DFT results

With DFT-LDA, we obtain for hexagonal Cs4RbKSb2 in P-6m2 a volume per atom of 45 A^3/atom. With DFT (PBEsol), we obtain for tetragonal Ce2AsCl2I in P4mm (under uniaxial strain of +3% in the [001] direction) a volume per atom of 25 A^3/atom. Calculations on tetragonal CaCoNiGe2 in I-4m2 (biaxially strained by -1% in the (001) plane) with PBEsol+SOC yield a net magnetic moment μ of 0.1 Bohr magnetons per atom. With rev-vdW-DF2, we obtain for hexagonal GeSe in P63/mmc a volume per atom of 23 A^3/atom. In experiments on GeSe (Pnma), the volume is 22.91 Å³/atom (diffraction). Calculations on rhombohedral PbSi7C3Ge5 in R3m (external pressure of 8 GPa) with DFT (r2SCAN) yield a density of states N(E) averaged over approximately EF ± 0.4 eV of 0.101 states/eV per atom. With SCAN+rVV10, we obtain for C10H10Cl2HgN6O2 in P-1 (at 6 GPa) an effective mass of electrons of 4.14 m₀. Calculations on rhombohedral PdPbI6 in R-3m (biaxially strained by +1.5% in the (0001) plane) with PET-MAD-S 1.6 (machine-learned potential) yield a volume per atom of 42 A^3/atom. With DFT (r2SCAN), we obtain for tetragonal Ni8Zn in I4/mmm (under uniaxial strain of -2% in the [110] direction) a net magnetic moment μ of 0.5 Bohr magnetons per atom.